Simulation summary

At the DFT (PBEsol) level, Ba2ZrPbO6 (Fm-3m) (+1.5% biaxial strain in the (111) plane) shows an atomic volume of 15 Å^3/atom.

According to DFT (PBE), Sc3Co4Ge4 (Immm) has a net magnetic moment μ of 0.0 Bohr magnetons per atom.

At the PBE+D3(BJ) level, Cd1 H2 O2 (P-3m1, No. 164) (-1.5% uniaxial strain along [0001]) shows a cell length a of 3.561 Å, a cell length c of 4.514 Å, a density ρ of 4.904 g/cc, an average nearest-neighbor distance ⟨dNN⟩ of 1.247 Å, a shortest Cd–neighbor distance in the first coordination shell of 2.331 Å and a longest Cd bond length in the first coordination shell of 2.331 Å. As measured, unstrained Cd1 H2 O2 (CdI2 type, P-3m1) has a = 3.48, c = 4.67 Å. As measured, unstrained Cd1 H2 O2 (hexagonal, P-3m1) has a density of 4.79 g/cm³.

At the HSE06 hybrid DFT level, Cd2 Mg1 O4 Zn1 (Pmmm, No. 47) (at 3 GPa) shows a calculated Eg of 1.4 eV.

At the DFT (PBEsol) level, S1 Se1 Sn2 (Pmn21, No. 31) (remark: doubtful: it includes the strain energy of another functional's geometry) shows a formation energy of -0.5 eV/atom.

According to AM05, Ag2 Ge1 Pb1 Te4 (Ama2, No. 40) has a calculated Eg of 0.5 eV.

At the DFT (PBE) level, Sn3Sb2 (Pn-3m) (+2% biaxial strain in the (001) plane) (remark: doubtful: the k-mesh, or the interpolation on it, may be too coarse) shows a DOS near EF (about ±0.2 eV) of 0.351 states/eV per atom.

At the GW (G0W0 from PBE) level, Hf1 O4 Sn1 (P-4m2, No. 115) shows a calculated Eg of 2.8 eV.

According to r2SCAN meta-GGA, Ba3ZrTi2O9 (Amm2) (+2% biaxial strain in the (001) plane, other dimensions held) has a total energy per atom referenced to zero strain of 11.98 meV atom⁻¹ and a ⟨σ∥⟩ (tension positive) of 6.729 GPa.

At the DFT (PBE) level, Hg1 O14 P4 V2 (P-1, No. 2) (remark: doubtful) shows an atomic volume of 13 Å^3/atom. Measurements on Hg1 O14 P4 V2 (P-1) find a volume of 12.29 Å³/atom (diffraction).

At the DFT-LDA level, ZrSe2 (zirconium diselenide) (Fm-3m, No. 225) shows an average vF of 3.332 10⁵ m/s.

At the DFT (PBEsol) level, Ag3 Al1 Sn1 Zn3 (Pm, No. 6) shows a formation energy of 0.0 eV/atom.

According to MACE-MPA-0 (machine-learned potential), Nb1 O6 Sc1 Sr2 (Pmm2, No. 25) has an atomic volume of 14 Å^3/atom.

At the r²SCAN+D4 level, thortveitite-type indium disilicate shows a calculated Eg of 3.6 eV.

According to PET-MAD-S 1.6 (machine-learned potential), C5 Nb1 Ta2 W2 (R-3m, No. 166) (-3% biaxial strain in the (0001) plane) has a total energy per atom referenced to zero strain of 26.40 meV atom⁻¹ and a ⟨σ∥⟩ (tension positive) of -13.67 GPa.

At the DFT (PBEsol) level, Al6 As2 N3 P1 (Cm, No. 8) (-1.5% uniaxial strain along [001]) shows a DOS near EF (about ±0.4 eV) of 0.032 states/eV per atom, a total energy per atom referenced to zero strain of 1.314 meV atom⁻¹ and a longitudinal stress in uniaxial tension (+) or compression (−) of -1.820 GPa.

At the DFT (PBEsol) level, In3AlP4 (R3m) (+2% biaxial strain in the (0001) plane, other dimensions held) shows an average nearest-neighbor distance ⟨dNN⟩ of 2.504 Å, a shortest P–neighbor distance in the first coordination shell of 2.373 Å and a longest P bond length in the first coordination shell of 2.577 Å.

According to DFT (PBEsol), Co1 Mn1 Ni2 (Pmmm, No. 47) (-3% uniaxial strain along [100], other dimensions held) has an average nearest-neighbor distance ⟨dNN⟩ of 2.388 Å, a shortest Co–neighbor distance in the first coordination shell of 2.388 Å and a longest Co bond length in the first coordination shell of 2.470 Å.

At the SevenNet-0 (machine-learned potential) level, Al2 Ni1 Rh1 (P4/mmm, No. 123) shows an atomic volume of 13 Å^3/atom.

At the r2SCAN meta-GGA level, face-centered cubic palladium (at 6 GPa) shows a DOS near EF (about ±0.2 eV) of 2.006 states/eV per atom, an average vF of 3.030 10⁵ m/s and a temperature of fusion (T_fus) of 1854 K. Measurements on Pd (Fm-3m) at ambient pressure find a melting point of 1825 K (secondary reference point).

At the DFT (PBE) level, Co3 Si3 Ti2 V1 (Amm2, No. 38) shows a cell length a of 3.649 Å, a unit-cell edge length b of 10.28 Å and a cell length c of 6.086 Å.

According to MACE-MPA-0 (machine-learned potential), B2 Mo1 W1 (I41md, No. 109) has a lowest q = 0 optical phonon frequency ν_opt (minus sign if imaginary) of 123.6 cm^-1.

According to DFT (PBE), C2 Cd3 S2 Zn3 (Cmm2, No. 35) has a formation energy of 0.3 eV/atom.

According to PET-MAD-S 1.6 (machine-learned potential), calcite-type indium borate (-0.5% biaxial strain in the (0001) plane) has an atomic volume of 10 Å^3/atom. In the lab, unstrained InBO3 (R-3c) shows a volume of 10.36 Å³/atom (296 K, diffraction).

At the PET-OMat-S (machine-learned potential) level, Cu1 Mn3 Zn4 (Cmmm, No. 65) (+2.4% shear strain between [010] and [001]) shows a total energy per atom referenced to zero strain of 1.202 meV atom⁻¹ and a shear stress component of 1.185 GPa.

According to DFT (PBEsol), Mg2 N4 Si1 Sn1 (I-4, No. 82) (+2% biaxial strain in the (001) plane) has an atomic volume of 12 Å^3/atom.

At the PET-MAD-S 1.6 (machine-learned potential) level, Ge7 Sn1 (Cm, No. 8) shows an atomic volume of 24 Å^3/atom.

At the rVV10 level, C4 Ge1 Si5 (P3m1, No. 156) shows a formation energy of 0.0 eV/atom.

At the DFT (PBEsol) level, HfZrCSe (R3m) (-1.2% biaxial strain in the (0001) plane) (remark: doubtful: the smearing may have much effect on the result) shows a Fermi-level density of states of 0.299 states/eV per atom.

According to DFT (PBEsol), InCl (Cmcm) (+2.4% uniaxial strain along [010]) has an atomic volume of 28 Å^3/atom. In experiments on unstrained InCl (P213), the volume is 29.56 Å³/atom (diffraction).

At the DFT (PBEsol) level, B2 MgAg shows a density ρ of 6.201 g/cc, an average nearest-neighbor distance ⟨dNN⟩ of 2.843 Å, a cell length a of 3.283 Å and a minimum nearest-neighbour distance for Ag of 2.843 Å. When MgAg (Pm-3m) is measured, the density is 6.089 g/cm³ (beta', single crystal, 150 K) and a = 3.31 Å (β', powder, 295 K, slightly Ag-rich, 17.34 wt% Mg, X-ray diffraction).

At the HSE06@PBE level, Ga1 In1 S2 (P63mc, No. 186) shows a calculated Eg of 1.8 eV.